Simulation summary

## hexagonal CdZnNi6 (P-6m2)
PET-OMat-S (machine-learned potential) results
volume: 12 Å³ per atom

## Ga2Te5 (I4/m), +1.12% shear strain between [001] and [100]
DFT (r2SCAN) results
remark: doubtful
hole mass (harmonic mean over directions): 0.470 m_e

## LiLa2RuO6 (P21/c), -1% uniaxial strain along [100]
DFT-PBEsol results
largest spin moment on one atom: 1.858 μB
energy relative to the unstrained cell: 0.502 meV/atom
uniaxial stress, positive in tension: -1.295 GPa
experimental value: unstrained LiLa2RuO6 (P21/c): ordered moment 2.2 μB (for Ru, give or take 0.2, by neutron diffraction)

## cubic GaAgLa2 (Fm-3m)
SG4 results
bulk modulus: 56 GPa

## La2FeAlO6 (C2/m), +1% biaxial strain in the (001) plane
DFT-PBEsol results
largest spin moment on one atom: 3.959 μB
energy relative to the unstrained cell: 2.290 meV/atom
mean in-plane stress, positive in tension: 3.361 GPa

## monoclinic CuAgCo6 (C2/m)
EAM (force field) results
remark: without LO-TO splitting
highest zone-center phonon frequency: 282 cm⁻¹

## NaTlBr2Cl2 (Cm)
r²SCAN+D3(BJ) results
mean electron effective mass: 0.48 electron masses

## orthorhombic CoMn5 (Pmmm)
DFT-PBEsol results
volume: 10 Å³ per atom